Computed values

GaN in P-6m2, hexagonal | r²SCAN+rVV10 | G_Hill 48.99 GPa | Young's modulus (Voigt–Reuss–Hill average) 126.6 GPa | C11 436.0 GPa | C12 246.4 GPa | C13 24.92 GPa; vs expt.: GaN (P63mc): Young's modulus 308 GPa (single crystal); GaN (wurtzite, P63mc): shear modulus 121 GPa (single crystal, indentation)
ordered GaP0.5As0.25Sb0.25 in R3m, rhombohedral | r²SCAN+SOC | G_Hill 45.58 GPa | Young's modulus (Voigt–Reuss–Hill average) 112.7 GPa | C11 137.2 GPa | C12 41.92 GPa | C13 32.59 GPa | C33 153.3 GPa
Ta2NbN3 in P-6, hexagonal | MACE-MPA-0 (machine-learned potential) | G_Hill 99.40 GPa | Young's modulus (Voigt–Reuss–Hill average) 273.2 GPa | C11 485.8 GPa | C12 319.5 GPa | C13 266.4 GPa | C33 581.7 GPa
MoRh9 in P-6m2, hexagonal | PET-MAD-S 1.6 (machine-learned potential) | G_Hill 106.8 GPa | Young's modulus (Voigt–Reuss–Hill average) 279.9 GPa | C11 400.7 GPa | C12 159.1 GPa | C13 161.6 GPa | C33 448.6 GPa
MnCdSn2O6 in R3, rhombohedral | MACE-MPA-0 (machine-learned potential) | G_Hill 47.51 GPa | Young's modulus (Voigt–Reuss–Hill average) 128.0 GPa | C11 252.9 GPa | C12 129.7 GPa | C13 87.16 GPa | C33 175.9 GPa
Gd2SeO in R-3m, rhombohedral | SevenNet-l3i5 (machine-learned potential) | G_Hill 44.76 GPa | Young's modulus (Voigt–Reuss–Hill average) 118.1 GPa | Poisson's ratio νH in the Hill approximation 0.319 | aggregate compressional wave velocity VP 4.396 km s⁻¹ | isotropic aggregate VS 2.265 km s⁻¹ | θD^el 280.6 K
ZrVN2 in Pmmn, orthorhombic | PET-OMat-S (machine-learned potential) | G_Hill 130.4 GPa | Young's modulus (Voigt–Reuss–Hill average) 332.1 GPa | Poisson's ratio νH in the Hill approximation 0.273 | aggregate compressional wave velocity VP 7.826 km s⁻¹ | isotropic aggregate VS 4.372 km s⁻¹ | θD^el 664.8 K
Sc7AlN8 in Fmm2 | MACE-MPA-0+D3(BJ) (machine-learned potential) | G_Hill 76.64 GPa | Young's modulus (Voigt–Reuss–Hill average) 200.1 GPa | Poisson's ratio νH in the Hill approximation 0.305 | aggregate compressional wave velocity VP 8.583 km s⁻¹ | isotropic aggregate VS 4.545 km s⁻¹ | θD^el 648.4 K
CdZn2Sc2O6 in R3m, rhombohedral | SevenNet-0 (machine-learned potential) | G_Hill 39.84 GPa | Young's modulus (Voigt–Reuss–Hill average) 108.8 GPa | C11 202.3 GPa | C12 123.2 GPa | C13 89.37 GPa | C33 210.9 GPa
Al3V3N8 in P-6 | LDA | G_Hill 43.46 GPa | Young's modulus (Voigt–Reuss–Hill average) 120.4 GPa | C11 222.5 GPa | C12 159.6 GPa | C13 127.5 GPa | C33 308.1 GPa
B2 AuMg | PET-OMat-S (machine-learned potential) | G_Hill 32.49 GPa | Young's modulus (Voigt–Reuss–Hill average) 85.94 GPa | C11 104.8 GPa | C12 68.63 GPa | C44 48.05 GPa | Poisson's ratio νH in the Hill approximation 0.323
Li3Au in Fm-3m, cubic | PET-MAD-S 1.6 (machine-learned potential) | G_Hill 10.85 GPa | Young's modulus (Voigt–Reuss–Hill average) 29.67 GPa | C11 40.61 GPa | C12 35.47 GPa | C44 25.16 GPa | Poisson's ratio νH in the Hill approximation 0.367
ordered NiGe0.25Si0.75 in R3, rhombohedral | PET-OMat-S (machine-learned potential) | G_Hill 34.64 GPa | Young's modulus (Voigt–Reuss–Hill average) 97.04 GPa | C11 231.3 GPa | C12 130.8 GPa | C13 135.8 GPa | C33 202.0 GPa
ordered In0.5Ga0.5Sb in P3m1, trigonal | PET-OMAD-S (machine-learned potential) | G_Hill 21.23 GPa | Young's modulus (Voigt–Reuss–Hill average) 54.83 GPa | C11 71.56 GPa | C12 32.09 GPa | C13 24.35 GPa | C33 90.10 GPa
Ga2BP3 in P3m1, trigonal | MACE-MPA-0 (machine-learned potential) | G_Hill 42.97 GPa | Young's modulus (Voigt–Reuss–Hill average) 111.2 GPa | C11 147.1 GPa | C12 64.48 GPa | C13 51.25 GPa | C33 182.7 GPa
CuO in P6_3mc, hexagonal | SevenNet-l3i5 (machine-learned potential) | G_Hill 4.01 GPa | Young's modulus (Voigt–Reuss–Hill average) 11.90 GPa | C11 139.0 GPa | C12 137.6 GPa | C13 112.2 GPa | C33 134.5 GPa; vs expt.: CuO (C2/c): shear modulus 47 GPa (polycrystal, measured elastic data extrapolated to full density), Young's modulus 125 GPa (polycrystal, measured elastic data extrapolated to full density)
B2 Mo0.5W0.5 | PET-OMat-S (machine-learned potential) | G_Hill 133.7 GPa | Young's modulus (Voigt–Reuss–Hill average) 344.6 GPa | C11 474.5 GPa | C12 171.6 GPa | C44 122.9 GPa | Poisson's ratio νH in the Hill approximation 0.289
K4AsI in I4/mmm | PET-OMAD-S (machine-learned potential) | G_Hill 7.53 GPa | Young's modulus (Voigt–Reuss–Hill average) 18.79 GPa | C11 19.62 GPa | C12 9.47 GPa | C13 5.35 GPa | C33 32.92 GPa
Ti2Si2MoC5 in R3m | PET-MAD-S 1.6 (machine-learned potential) | G_Hill 93.46 GPa | Young's modulus (Voigt–Reuss–Hill average) 241.0 GPa | C11 327.8 GPa | C12 108.0 GPa | C13 110.9 GPa | C33 410.8 GPa
CoNiF4 in Cmmm | PET-OMat-S (machine-learned potential) | G_Hill 40.31 GPa | Young's modulus (Voigt–Reuss–Hill average) 107.2 GPa | Poisson's ratio νH in the Hill approximation 0.329 | aggregate compressional wave velocity VP 5.907 km s⁻¹ | isotropic aggregate VS 2.980 km s⁻¹ | θD^el 436.9 K
MgSn2SSe2 in P-3m1 | PBE | G_Hill 27.79 GPa | Young's modulus (Voigt–Reuss–Hill average) 71.22 GPa | C11 87.86 GPa | C12 35.08 GPa | C13 40.03 GPa | C33 82.85 GPa
Ru11Rh in Pmm2, orthorhombic | SevenNet-l3i5 (machine-learned potential) | G_Hill 81.03 GPa | Young's modulus (Voigt–Reuss–Hill average) 223.1 GPa | Poisson's ratio νH in the Hill approximation 0.377 | aggregate compressional wave velocity VP 5.826 km s⁻¹ | isotropic aggregate VS 2.592 km s⁻¹ | θD^el 361.8 K
Ti4VCN4 in R3m, rhombohedral | GFN1-xTB (tight binding) | G_Hill 108.4 GPa | Young's modulus (Voigt–Reuss–Hill average) 282.4 GPa | C11 400.8 GPa | C12 193.1 GPa | C13 151.3 GPa | C33 363.1 GPa
Ba3TaZr2O9 in P4/mmm, tetragonal | MACE-MPA-0 (machine-learned potential) | G_Hill 83.93 GPa | Young's modulus (Voigt–Reuss–Hill average) 212.7 GPa | C11 289.9 GPa | C12 86.02 GPa | C13 82.99 GPa | C33 287.4 GPa